DFT results

HSE06@PBE run on 2H-MoTe2 in P63/mmc, +1% biaxial strain in the (0001) plane finished: calculated min. direct gap = 1.392 eV; vs experiment: MoTe2 (P63/mmc): smallest direct gap = 1.06 eV (roughly, as the A exciton's energy, at an unstated temperature, by spectroscopic ellipsometry, on exfoliated multilayer flakes)
PET-OMat-S (machine-learned potential) run on Ga1 Ti2 in P63/mmc, at 7.5 GPa finished: atomic volume = 15.3 Å^3/atom; vs experiment: Ga1 Ti2 (P63/mmc) at ambient pressure: volume = 16.15 Å³/atom (diffraction)
PET-OMat-S (machine-learned potential) run on Al1 C1 N4 Ti4 in R3m finished: Voigt–Reuss–Hill shear modulus = 145.6 GPa, Young's modulus (Voigt–Reuss–Hill average) = 367.1 GPa, second-order elastic constant C11 = 461.2 GPa, second-order elastic constant C12 = 154.4 GPa, second-order elastic constant C13 = 149.6 GPa, second-order elastic constant C33 = 470.8 GPa
r2SCAN+rVV10 run on BP in P-6m2 finished: bulk modulus B_0 = 71 GPa; vs experiment: BP (zinc blende, F-43m): bulk modulus = 173 GPa (elastic measurements)
PET-OMat-S (machine-learned potential) run on Br2 N2 Nb1 Ru1 in P-6m2 (remark: doubtful: it relaxed to a cell whose proportions differ from the given one's by over 8%) finished: bulk modulus B_0 = 55 GPa
RPBE run on Ni1 Si4 Ta3 in Pm (remark: doubtful: the average over energy may be far from the value at the Fermi level itself, and can even change the other way) finished: electronic density of states near the Fermi level (within about 0.2 eV) = 0.455 states/eV per atom
PBE+D3(BJ) run on CdSiCS in P3m1 finished: reciprocal of the direction-averaged inverse hole effective mass = 0.434 mₑ
SevenNet-0 (machine-learned potential) run on Ba2CeWS6 in P4/mmm finished: atomic volume = 26.5 Å^3/atom
SevenNet-0 (machine-learned potential) run on Ag1 I3 Na2 in P-3m1 (remark: without LO-TO splitting) finished: highest Γ-point phonon frequency = 155 1/cm
SevenNet-l3i5 (machine-learned potential) run on Al1 B2 N3 in C2/m (remark: doubtful: it includes the strain energy of another functional's geometry) finished: ΔE_f = -0.95 eV atom⁻¹
AM05 run on elemental silicon-XII finished: atomic volume = 17.7 Å^3/atom; vs experiment: Si (Fd-3m): volume = 20.02 Å³/atom (298 K, diffraction)
GFN1-xTB (tight binding) run on Al5 As3 P3 Sb1 in Cm (remark: without LO-TO splitting) finished: highest Γ-point phonon frequency = 438 1/cm
PET-OMat-S (machine-learned potential) run on In6PAs2Sb3 in P3m1 finished: ΔE_f = -0.14 eV atom⁻¹
PBEsol run on rock-salt PbTe in Fm-3m finished: atomic volume = 33.2 Å^3/atom; vs experiment: volume = 33.61 Å³/atom (298 K, diffraction)
HSE06@PBE run on Ca1 O6 Pb1 Zr2 in Pmm2 finished: calculated band gap = 4.65 eV
GFN1-xTB (tight binding) run on In8N7As in R3 (remark: doubtful: it relaxed to a cell whose proportions differ from the given one's by over 8%) finished: bulk modulus B_0 = 72 GPa
PBE run on Ca2 P1 Sb1 Se6 in Fm-3m finished: crystallographic density D_x = 4.388 g/cc, average nearest-neighbor distance = 2.696 angstrom, lattice constant a = 10.23 angstrom, average first-shell bond length around the Se site = 2.435 angstrom
PBE+D3(BJ) run on Hf2 S6 Ti1 in C2/m, +2% isotropic strain within the (001) plane finished: atomic volume = 21.0 Å^3/atom
PBE run on Cd2SeSO8 in Amm2 finished: maximum distance from Se to its first-shell neighbors = 1.696 angstrom
PBEsol run on rock-salt scandium(III) nitride in Fm-3m finished: atomic volume = 11.1 Å^3/atom; vs experiment: volume = 11.39 Å³/atom (diffraction)
SevenNet-0 (machine-learned potential) run on C4 Eu1 Zr1 in C2/m (remark: doubtful: it relaxed to a cell whose proportions differ from the given one's by over 8%) finished: Voigt–Reuss–Hill shear modulus = 37.24 GPa, Young's modulus (Voigt–Reuss–Hill average) = 99.81 GPa, Poisson's ratio from the Hill-averaged bulk and shear moduli = 0.340, polycrystalline longitudinal elastic wave velocity v_l = 5.115 km/s, S-wave velocity of the polycrystalline material = 2.518 km/s, Debye temperature from elastic constants = 351.6 K
PBE run on In1 Sn5 in F222, +2% (001) biaxial strain, out-of-plane dimension fixed finished: average nearest-neighbor distance = 3.092 angstrom, minimum first-shell distance around In = 3.118 angstrom, maximum distance from In to its first-shell neighbors = 3.292 angstrom
PBE run on ordered Sn0.75Ge0.25O2 in Pmmm, under +0.75% shear between [001] and [010] finished: average nearest-neighbor distance = 2.023 angstrom, minimum first-shell distance around Sn = 2.046 angstrom, maximum distance from Sn to its first-shell neighbors = 2.151 angstrom
PBEsol run on Ba2 Fe1 Mo1 Se6 in I4/m (remark: doubtful) finished: lattice constant a = 6.445 angstrom, lattice parameter c = 11.82 angstrom, crystallographic density D_x = 6.087 g/cc, average nearest-neighbor distance = 2.610 angstrom, minimum first-shell distance around Se = 2.355 angstrom, maximum distance from Se to its first-shell neighbors = 2.677 angstrom
PBE run on GeSe (germanium(II) selenide), freestanding sheet, under an in-plane biaxial strain of +2% finished: calculated min. direct gap = 1.275 eV
r2SCAN run on PbCdSeTe in R3m, -1.5% uniaxial strain along [11-20] finished: atomic volume = 28.5 Å^3/atom
LAK run on HfCrN2 in P-6m2 (remark: doubtful: it includes the strain energy of another functional's geometry) finished: ΔE_f = -0.88 eV atom⁻¹
PBEsol run on C1 Ni8 O1 in P4/mmm, under uniaxial strain of +1% in the [001] direction finished: calculated band gap = 0.00 eV
PBE run on Bi1 La1 O6 Sc2 in P4/mmm finished: electron effective mass m* = 0.86 mₑ
PBE run on AlNO4 in P21 (remark: doubtful: it includes the strain energy of another functional's geometry) finished: structural energy difference relative to the P3121 form = -9.24 meV/atom
PET-MAD-S 1.6+D3(BJ) (machine-learned potential) run on TaNbO5 in Pm, at 4 GPa finished: atomic volume = 13.4 Å^3/atom
PBE run on ordered In0.5Ga0.5FeO3 in P-3m1 finished: largest atomic spin magnetic moment = 3.564 μ_B